Within DFT-LDA, rutile SnO2 (100) in No. 136 (11.9 Å thick layer) (remark: doubtful: it includes the strain energy of another functional's geometry) is found to have an E_surf of 1.57 J/m².
In the lab, ZnO (P63mc) shows a volume of 11.90 Å³/atom (293 K, diffraction). Within r2SCAN meta-GGA, B3 ZnO is found to have a mean atomic volume of 11.8 A^3/atom.
Within HSEsol, a two-dimensional structure of ordered MoSe0.5Te1.5 in No. 11 (2 monolayers) is found to have a valence band maximum below the vacuum level of 5.01 eV.
As measured, BaMn2Sb2 (I4/mmm) has a band gap of 0.41 eV (tetragonal ThCr2Si2-type, four-probe electrical resistivity). Within DFT (PBE), BaMn2Sb2 in No. 139 (remark: not the ground state) is found to have a calculated energy band gap of 0.00 eV.
In the lab, SiO2 (amorphous) shows an ionisation energy of 9.4 eV. α-quartz SiO2 (0001) (5.5 Å thick layer) was studied in HSE06@PBE, where its valence band maximum below the vacuum level equals 9.68 eV.
CaAgP in No. 189 was studied in SevenNet-0 (machine-learned potential), where its bulk elastic modulus equals 68 GPa.
Nb2ZrTiO8 in No. 121 was studied in DFT (PBE), where its mean atomic volume equals 10.9 A^3/atom.
Hg3Zn2CdS3Se3 (10-10) in No. 157 (12.4 Å thick layer) was studied in r2SCAN+rVV10 (remark: doubtful: it includes the strain energy of another functional's geometry), where its E_surf equals 0.39 J/m².
Na3LiAgCl3Br2 (100) in No. 44 (6.0 Å thick layer) was studied in HSE06 hybrid DFT, where its calculated minimum direct energy gap equals 2.955 eV.
The (110) surface of half-Heusler MgPtSb in F-43m (6.7 Å film) was studied in DFT (PBE), where its electron work function equals 4.31 eV.
Within PET-MAD-S 1.6 (machine-learned potential), NbMo2 in No. 69 is found to have a lowest optical-branch frequency at the BZ center (negative for an imaginary mode) of 121.7 cm-1.
Within HSE06@PBE, a two-dimensional structure of CdCl2 is found to have an electron affinity of 3.51 eV.
Nitrogen replacing oxygen (NO) (site 3 of 3) in ordered Ge0.25Si0.75O2 in No. 65 (6.25% N doping) was studied in r2SCAN meta-GGA, where its total spin magnetic moment of the cell equals 1 Bohr magnetons and its highest spin moment of any atom equals 0.610 Bohr magnetons.
VNbSe4 (100) in No. 65 (13.0 Å thick layer) was studied in DFT (PBEsol), where its electron work function equals 4.87 eV.
Within DFT (PBEsol), ZrSiC2 (10-10) in No. 186 (14.3 Å thick layer) is found to have a calculated minimum direct energy gap of 0.379 eV.
Within r2SCAN meta-GGA, CaBe2As2 (11-20) in No. 164 (5.8 Å thick layer) is found to have a valence band maximum below the vacuum level of 4.35 eV.